Calculated properties

- Pt$_4$Cu$_3$O$_{12}$ [Im-3, #204]: r2SCAN average volume per atom 10.7 Å³/atom
- HgGd$_2$C$_2$ [C2/c, #15]: r2SCAN average volume per atom 19.4 Å³/atom
- Mg4CuGa5 [I4]: r2SCAN average volume per atom 19.2 Å³/atom
- NiCoLaGe$_2$ [I-4m2, #119]: r2SCAN average volume per atom 17.4 Å³/atom
- La5Pd2As [I4/mcm]: r2SCAN average volume per atom 28.1 Å³/atom
- Rh$_3$Y$_4$Ge [Pmm2, #25]: r2SCAN average volume per atom 21.6 Å³/atom
- 9R Na [R-3m]: r2SCAN average volume per atom 37.8 Å³/atom; vs experimental value: Na (Im-3m): volume = 37.71 Å³/atom (5 K, diffraction)
- IrTl$_2$LiO$_6$ [C2/m, #12]: r2SCAN average volume per atom 12.0 Å³/atom
- Co$_4$FeMn$_5$ [P4/mmm, #123]: r2SCAN average volume per atom 11.9 Å³/atom
- NaLaRhH5 [P4/nmm]: r2SCAN average volume per atom 12.8 Å³/atom
- CdF$_4$ [C2/m, #12]: r2SCAN+rVV10 average volume per atom 13.1 Å³/atom
- AlGa$_6$Pd [C2/m, #12]: r2SCAN average volume per atom 17.6 Å³/atom
- PmKO$_2$ [R-3m, #166]: r2SCAN average volume per atom 17.4 Å³/atom
- Rb$_2$B$_{10}$O$_{14}$(OH)$_4$·H$_2$O [P-1, #2]: r2SCAN average volume per atom 10.8 Å³/atom; vs experimental value: volume = 10.92 Å³/atom (diffraction)
- Rh$_4$Y$_3$Ge$_{13}$ [Pm-3n, #223]: r2SCAN average volume per atom 18.0 Å³/atom
- Co$_3$Ni$_3$Li$_4$O$_{12}$ [P-1, #2]: r2SCAN+U average volume per atom 9.0 Å³/atom
- NpAgKTe$_3$ [Cmcm, #63]: r2SCAN+rVV10 average volume per atom 32.4 Å³/atom
- PaCsAt$_6$ [R-3m, #166]: r2SCAN+rVV10 average volume per atom 50.8 Å³/atom
- Al$_3$Pt$_4$Zr$_2$ [Cmce, #64]: r2SCAN average volume per atom 16.6 Å³/atom
- AgCeNSe [P4/nmm, #129]: r2SCAN average volume per atom 18.9 Å³/atom
- Bi$_3$LaSr$_3$ [P2$_1$3, #198]: r2SCAN+rVV10 average volume per atom 36.1 Å³/atom
- BaTi8O16 [I-4]: r2SCAN+U average volume per atom 12.3 Å³/atom
- Ca3SbP [Cmcm]: r2SCAN+rVV10 average volume per atom 29.7 Å³/atom
- Tl2ScIO8 [Cmmm]: r2SCAN average volume per atom 13.4 Å³/atom
- W$_4$Ta$_3$ [I4/mmm, #139]: r2SCAN average volume per atom 16.7 Å³/atom
- Cs$_6$Cl$_5$F [C2/m, #12]: r2SCAN+rVV10 average volume per atom 38.5 Å³/atom
- CsPbAsCl6 [P312]: r2SCAN+rVV10 average volume per atom 35.5 Å³/atom
- Ti4InSnN2 [P-6m2]: r2SCAN average volume per atom 14.3 Å³/atom
- NaUCl4 [C2/m]: r2SCAN+rVV10 average volume per atom 28.2 Å³/atom
- Ag$_3$CuBa$_4$ [Pmm2, #25]: r2SCAN average volume per atom 35.5 Å³/atom
- Zn$_2$Ba$_2$I [R-3m, #166]: r2SCAN+rVV10 average volume per atom 34.4 Å³/atom
- Cs2BaUSe4 [P2/m]: r2SCAN+rVV10 average volume per atom 36.5 Å³/atom